Q: What does DFT-PBEsol give for TiTaC in No. 164?
A: The enthalpy of formation is -0.61 eV/atom.

Task: estimate the DFT-PBE result for TaTiCN in No. 123.
Answer: bulk modulus B 299 GPa

Q: What does PBE+D3(BJ) give for ScB7N8 in Imm2 (remark: doubtful)?
A: The mean density of states in a window of roughly ±0.4 eV centred on E_F is 0.088 states/eV per atom.

Task: estimate the DFT-PBEsol result for Ti2SnBa3O9 in No. 65.
Answer: electron band mass 2.25 m_e

Task: estimate the DFT-PBE result for MgPbS2 in No. 156.
Answer: enthalpy of formation -0.86 eV/atom

Q: What does PET-OMat-S (machine-learned potential) give for RbNbN2 in R-3m?
A: The C44 is 43.34 GPa, the ν_VRH is 0.233, the polycrystalline longitudinal elastic wave velocity v_l is 6.212 km/s, the S-wave velocity of the polycrystalline material is 3.667 km/s and the Θ_D (elastic) is 490.8 K.

Q: What does DFT-PBE give for AuCrS2 in P-3m1 (remark: doubtful)?
A: The mean density of states in a window of roughly ±0.2 eV centred on E_F is 0.125 states/eV per atom and the spin polarization near E_F is 65.83 %.

Task: estimate the SevenNet-0+D3(BJ) (machine-learned potential) result for RuZrN2 in No. 166 (-1.5% uniaxial strain along [11-20]).
Answer: ΔE vs. the undeformed cell 0.010 meV per atom and σ (uniaxial, tension positive) 0.252 GPa

Task: estimate the BLYP result for Fe4Co in R-3m.
Answer: mean density of states in a window of roughly ±0.2 eV centred on E_F 0.506 states/eV per atom, spin polarization near E_F -11.84 % and largest atomic spin magnetic moment 2.570 μB

Q: What does GFN1-xTB (tight binding) give for GeSiC in No. 44 (-2% biaxial strain in the (001) plane)?
A: The mean density of states in a window of roughly ±0.2 eV centred on E_F is 0.099 states/eV per atom, the ΔE vs. the undeformed cell is 8.523 meV per atom and the average in-plane stress (σ_xx + σ_yy)/2 (tensile > 0) is -4.339 GPa.

Q: What does TPSS give for Nb2CAs MAX phase in P63/mmc (+0.75% biaxial strain in the (0001) plane)?
A: The mean density of states in a window of roughly ±0.2 eV centred on E_F is 0.336 states/eV per atom.

Q: What does DFT-PBE give for Ga2AsSb in No. 25 (-2% biaxial strain in the (001) plane)?
A: The d_max from Sb to its first coordination shell is 2.664 Å and the perpendicular strain ε_⊥ along the (001) normal is 1.740 %.

Task: estimate the PBE+U result for Ti2ZrHfO8 in No. 6 (+1.6% biaxial strain in the (001) plane).
Answer: theoretical electronic band gap 3.47 eV

Task: estimate the DFT-r2SCAN result for V2Hf2Si3Ge in No. 6 (+1.6% biaxial strain in the (001) plane).
Answer: d_max from V to its first coordination shell 2.911 Å and perpendicular strain ε_⊥ along the (001) normal -1.587 %

Q: What does DFT-PBEsol give for cristobalite-type BAsO4 in No. 82 (-1.5% biaxial strain in the (110) plane)?
A: The theoretical electronic band gap is 4.39 eV.

Task: estimate the PET-OMAD-S (machine-learned potential) result for Ge3SiO8 in C2/m (+1% uniaxial strain along [001]).
Answer: average volume per atom 9.0 Å³ per atom

Task: estimate the DFT-r2SCAN result for TiBi2ScO6 in No. 146.
Answer: mean density of states in a window of roughly ±0.2 eV centred on E_F 0.215 states/eV per atom

Task: estimate the DFT-r2SCAN result for V3MoO8 in No. 12.
Answer: average volume per atom 10.2 Å³ per atom

As measured, PbCsBr3 (Pnma) has a volume of 39.66 Å³/atom (293 K, diffraction).
Q: What does DFT-PBEsol give for PbCsBr3 in No. 140?
A: The average volume per atom is 39.2 Å³ per atom.

Task: estimate the DFT-PBE result for Ta3CN2 in No. 38 (+1.5% uniaxial strain along [010]).
Answer: average volume per atom 11.7 Å³ per atom

Task: estimate the GW (G0W0 from PBE) result for ZnBeSeTe in No. 25.
Answer: theoretical minimum direct energy gap 2.311 eV

Q: What does DFT-PBEsol give for Cu2NiRh2 in No. 71?
A: The average volume per atom is 12.2 Å³ per atom.

Task: estimate the DFT-PBEsol result for ZrHfO4 in No. 7.
Answer: electron band mass 1.87 m_e

Q: What does MS2 give for ZrOHCl in No. 25?
A: The mean density of states in a window of roughly ±0.2 eV centred on E_F is 0.481 states/eV per atom and the average Fermi velocity is 2.347 10⁵ m/s.